Simulation summary

Within DD-RSH-CAM, AlAsGeSe in P3m1 (on the lattice of AlAsSiSe) is found to have a calculated band gap of 1.6 eV. Within HSE, Hf2CN4 in P-3m1 (-1% uniaxial strain along [0001]) is found to have a calculated band gap of 3.6 eV. Within HSE, Na2AgBr3 in Immm is found to have a calculated band gap of 3.5 eV. Sr2TiSnO6 in C2/m was studied in HSE, where its calculated band gap equals 4.8 eV. Within BLYP, Ti4Cr in I4/m (+3% biaxial strain in the (001) plane, other dimensions held) is found to have a calculated band gap of 0.0 eV. As measured, In0.6Al0.4N (alloy, P63mc) has an optical gap of 2.3 eV (film, 298 K, apparent gap, high residual carrier concentration, optical transmittance). ordered In0.6Al0.4N in I-4m2 was studied in B3PW91, where its calculated band gap equals 1.9 eV. Within GGA-PBEsol, LuInSe2 in R3m is found to have a calculated band gap of 0.2 eV. Within r²SCAN, Sr2In2O2Te3 in C2/m is found to have a calculated band gap of 0.8 eV. Within HSE, Ga2AlSb3 in I-4m2 (+1.2% uniaxial strain along [100]) is found to have a calculated band gap of 1.0 eV. Experiment gives ZnV2O6 (C2/m) at ambient pressure a band gap of 2.09 eV (powder, diffuse reflectance). ZnV2O6 in Amm2 (at 4 GPa) was studied in r2SCAN+D3(BJ), where its calculated band gap equals 1.9 eV. RuAuZn2 in Fm-3m was studied in WC, where its calculated band gap equals 0.0 eV. Within HSE, Sr2AuSb in P4/mmm is found to have a calculated band gap of 0.0 eV.